{"formula": "hexagonal BaCdMn2O6", "sg": "P-6m2", "xc": "DFT (LDA)", "largest single-site spin moment (m_max) [μ_B]": 2.570}
{"formula": "orthorhombic manganese(II) sulfide", "sg": "Cmc2_1", "xc": "DFT-PBEsol", "largest single-site spin moment (m_max) [μ_B]": 3.784, "observed": "MnS (α, Fm-3m): ordered moment 5 μB (for Mn, low temperature, neutron diffraction)"}
{"formula": "tetragonal Sb2Sr2CdFe2O8", "sg": "I4/mmm", "xc": "r2SCAN+rVV10", "largest single-site spin moment (m_max) [μ_B]": 2.966}
{"formula": "rhombohedral chromium(III) iodide", "xc": "DFT-HSE06", "largest single-site spin moment (m_max) [μ_B]": 3.211, "observed": "ordered moment 3 μB (for Cr, 4 K, neutron powder diffraction)"}
{"formula": "monoclinic Bi2FeAlO6", "sg": "C2/m", "xc": "PBE+U", "remark": "doubtful", "largest single-site spin moment (m_max) [μ_B]": 4.223}
{"formula": "TaTiV2O8", "sg": "Cm", "case": "-3% biaxial strain in the (001) plane", "xc": "r2SCAN+D3(BJ)", "largest single-site spin moment (m_max) [μ_B]": 1.133}
{"formula": "titanium tribromide", "case": "sheet", "xc": "MS2", "remark": "doubtful: the run may have ended in a false, metastable or unconverged electronic or spin state", "largest single-site spin moment (m_max) [μ_B]": 0.904}
{"formula": "rhombohedral silver chromium disulfide", "sg": "R3m", "case": "FM spin arrangement", "xc": "HSEsol", "largest single-site spin moment (m_max) [μ_B]": 3.010, "observed": "AgCrS2 (R3m): ordered moment 2.66 μB (for Cr, 1.5 K, neutron powder diffraction)"}